D022 Ni3Nb, uniaxial strain ε = +2% along [001] by hybrid DFT (HSE06) → mean density of states in a window of roughly ±0.2 eV centred on EF 0.271 states/eV per atom, average electron speed at the Fermi level 5.998 10⁵ m/s, energy relative to the unstrained structure 3.304 meV/atom, uniaxial tensile stress (negative in compression) 4.543 GPa
Ni4Cu3 in R3 by rMS-RPBEl → calculated bandgap energy 0.00 eV
NiCuP2 in P-3m1 by DFT (r2SCAN) → calculated bandgap energy 0.00 eV
rhombohedral CdBaS2O8 in R-3, no. 148 by r2SCAN+D4 (remark: without LO-TO splitting) → maximum zone-center phonon frequency (no LO-TO splitting) 1165 cm-1
monoclinic scandium vanadate in P2/c, no. 13, pressurized to 6 GPa by hybrid DFT (HSE06) → calculated Eg (direct) 3.608 eV; vs experiment: ScVO4 (I41/amd) at ambient pressure: optical gap = 3.49 eV (77 K, lowest band of the luminescence excitation spectrum)
trigonal HgYCsBr6 in P312, no. 149, pressurized to 2 GPa by DFT (LDA) → mean atomic volume 32.8 Å3/atom
cubic AlIrHfMg in F-43m, no. 216 by SCAN → conduction-band effective mass 1.15 m_0
tetragonal CdPb4Te5 in I4/mmm, no. 139 by BLYP → enthalpy of formation -0.43 eV/atom
tetragonal In3Fe in P42/mnm, no. 136 by hybrid DFT (HSE06) → calculated bandgap energy 0.55 eV
monoclinic HfBaP2O8 in C2/m, no. 12, uniaxially strained by +1.5% along [001], zero transverse strain by DFT-PBEsol → calculated Eg (direct) 5.012 eV
tetragonal ZrSc2MgO in P4/mmm, no. 123 by HISS → wavenumber of the lowest-lying optical phonon at the Brillouin zone centre (negative if imaginary) 198.5 cm-1
rhombohedral Zr3SeS5 in R3, no. 146, ε_biax = +1% in the (0001) plane by r2SCAN+D3(BJ) → energy relative to the unstrained structure 2.302 meV/atom, average in-plane stress (tensile positive) 1.557 GPa